[PBE+D3(BJ)] WReS2Se2 in P-6m2: V/N = 18.1 A^3/atom
[PBEsol] cubic dititanium carbide, +0.5% isotropic strain within the (001) plane: V/N = 13.1 A^3/atom
[rVV10] Mn2PI in P3m1: V/N = 24.3 A^3/atom
[PET-OMAD-S (machine-learned potential)] δ′-NbN in P63/mmc, at 15 GPa: V/N = 10.0 A^3/atom [measured: NbN (P63/mmc) at ambient pressure: volume = 10.55 Å³/atom (diffraction)]
[PBE] LuYO3 in P3m1, uniaxial [11-20] strain of +0.5%: V/N = 13.4 A^3/atom
[PBE] LaB2 in I4/mmm: V/N = 19.0 A^3/atom
[optB88-vdW] ordered Cd0.5Zn0.5Se in R3m: V/N = 27.0 A^3/atom
[MACE-MPA-0+D3(BJ) (machine-learned potential)] CaTi2SnO6 in P4/mmm: V/N = 11.8 A^3/atom
[PET-OMAD-S (machine-learned potential)] ordered W0.5Mo0.5N in P3m1, uniaxial [11-20] strain of +2.4%: V/N = 10.0 A^3/atom
[PBEsol] GaAlPSb in R3m: V/N = 24.3 A^3/atom
[PBE] LiC in Immm, +3% isotropic strain within the (010) plane: V/N = 12.6 A^3/atom [measured: unstrained LiC (Immm): volume = 11.99 Å³/atom (diffraction)]
[PBEsol] Sb2SC in P63/mmc: V/N = 18.4 A^3/atom
[PBE] Co12Zn2Sb3P4 in P-6: V/N = 13.0 A^3/atom
[MACE-MPA-0 (machine-learned potential)] Mn2AlBi3 in P-6m2, at a pressure of 9 GPa: V/N = 20.5 A^3/atom
[PET-OMat-S (machine-learned potential)] beta-tridymite silicon dioxide: V/N = 17.3 A^3/atom [measured: volume = 15.23 Å³/atom (diffraction)]
[PET-OMat-S (machine-learned potential)] Be2YN2Cl in P-6m2, +0.8% isotropic strain within the (0001) plane: V/N = 12.1 A^3/atom
[PBEsol] TiNiCu2Al8 in P422, +2.4% isotropic strain within the (110) plane: V/N = 15.5 A^3/atom
[PBE] Sr2HfTiO6 in P4/mmm, at a pressure of 3 GPa: V/N = 13.0 A^3/atom
[optB86b-vdW+U] SnMgO2 in P4mm: V/N = 17.6 A^3/atom
[EAM (force field)] CoPd in R-3m, -1.5% isotropic strain within the (10-10) plane: V/N = 13.0 A^3/atom
[r2SCAN] Ba4BiSb in I4mm, -3% isotropic strain within the (001) plane: V/N = 42.4 A^3/atom
[PBE] antiperovskite Ca3SnO in Pm-3m, -0.75% isotropic strain within the (001) plane: V/N = 22.4 A^3/atom [measured: unstrained Ca3SnO (Pm-3m): volume = 22.59 Å³/atom (diffraction)]
[PBEsol] CrTi4NbN6 in P-3m1: V/N = 9.4 A^3/atom
[PBE] hexagonal gadolinia: V/N = 14.5 A^3/atom [measured: Gd2O3 (Ia-3): volume = 15.80 Å³/atom (293 K, diffraction)]
[PET-MAD-S 1.6 (machine-learned potential)] Cu in Fd-3m: V/N = 12.1 A^3/atom [measured: Cu (Fm-3m): volume = 11.83 Å³/atom (diffraction)]
[PET-OMAD-S+D3(BJ) (machine-learned potential)] PbSnAs2 in R3m: V/N = 31.5 A^3/atom
[PBE] Au4Cu2Pd3Sb3 in P3m1: V/N = 21.1 A^3/atom
[PBEsol] HfZrO4 in Pc: V/N = 11.1 A^3/atom
[PBEsol+D3] Cs2CdPbCl6 in Fm-3m: V/N = 31.0 A^3/atom
[rigid-ion Morse (force field)] BaCaSn2O6 in I-42m: V/N = 13.3 A^3/atom
[LDA] hexagonal nickel(II) selenide in P63/mmc: V/N = 14.4 A^3/atom [measured: volume = 15.55 Å³/atom (diffraction)]
[PET-OMat-S (machine-learned potential)] BaMoP2O8 in C2/m, +1% isotropic strain within the (001) plane: V/N = 15.1 A^3/atom [measured: unstrained BaMoP2O8 (C2/m): volume = 14.06 Å³/atom (diffraction)]